Simulation summary

PET-OMat-S (machine-learned potential) gives c-BN a mean atomic volume of 6 Å^3/atom. Experiment gives BN (F-43m) a volume of 5.91 Å³/atom (diffraction).
SevenNet-0 (machine-learned potential) predicts that Mg6N2PSb (space group P4/mmm) has a mean atomic volume of 16 Å^3/atom.
PBE+U predicts that K2Ti4Mn2O13 (space group C2/m) has a mean atomic volume of 13 Å^3/atom.
PBE predicts that Cu2Ag5In3 (space group Pm) (at 3 GPa) has a mean atomic volume of 18 Å^3/atom.
r2SCAN+D4 gives Au2SO4 (space group Fddd) a mean atomic volume of 16 Å^3/atom.
PBE gives CsCdF2I (space group Pmmm) (-1% biaxial strain in the (001) plane) a mean atomic volume of 27 Å^3/atom.
PBEsol predicts that ilmenite-type MnSnO3 (space group R-3) has a mean atomic volume of 12 Å^3/atom. Experimentally, it has a volume of 12.02 Å³/atom (diffraction).
LDA predicts that Cs2AgSbBr6 double perovskite (space group Fm-3m) (-3% biaxial strain in the (001) plane) has a mean atomic volume of 31 Å^3/atom.